Simulation summary

Calculations on SnSi3 (Fmm2) (+3.6% shear strain between [100] and [001]) with PET-MAD-S 1.6 (machine-learned potential) yield an E_strain of 3.625 meV per atom and a τ_shear of 1.273 GPa.

Calculations on palladium disulfide (Pbca) (-2% uniaxial strain along [001]) with LDA yield a calculated band gap of 0.00 eV. In experiments on unstrained PdS2 (Pbca), the band gap is 0.7 eV.

With revPBE+D3, we obtain for zinc-blende cadmium sulphide (F-43m) (+0.75% uniaxial strain along [111]) a calculated band gap of 1.42 eV. In the lab, unstrained CdS (sphalerite, F-43m) shows a band gap of 2.42 eV (298 K).

Calculations on orthorhombic holmium nickelate with PBE+U yield a mean atomic volume of 10.9 Å³ per atom. Experimentally, it has a volume of 10.60 Å³/atom (diffraction).

Calculations on Bi2SSeTe (R3m) (-0.5% biaxial strain in the (0001) plane) with PBE+D3(BJ) yield a cell parameter a of 4.150 Å, a lattice parameter c of 28.83 Å, a ρ of 7.606 g/cc, a ⟨dNN⟩ of 2.944 Å, a minimum distance from S to its nearest neighbors of 2.960 Å and a maximum first-shell bond length around sulfur of 2.999 Å.

With MACE-MPA-0 (machine-learned potential), we obtain for CdO4Zn3 (Cm) (+2% biaxial strain in the (100) plane) an E_strain of 5.391 meV per atom and a ⟨σ∥⟩ (tension positive) of 3.157 GPa.

With MACE-MPA-0 (machine-learned potential), we obtain for IMoP (P-6m2) (remark: doubtful: it includes the strain energy of another functional's geometry) a formation energy per atom of 0.02 eV atom⁻¹.

Calculations on YScAl2O6 (P-3m1) with MACE-MPA-0 (machine-learned potential) yield a Hill shear modulus of 85.92 GPa, a Young's modulus (Voigt–Reuss–Hill average) of 221.3 GPa, a C11 of 252.6 GPa, a C12 of 121.0 GPa, a C13 of 138.4 GPa and a C33 of 263.7 GPa.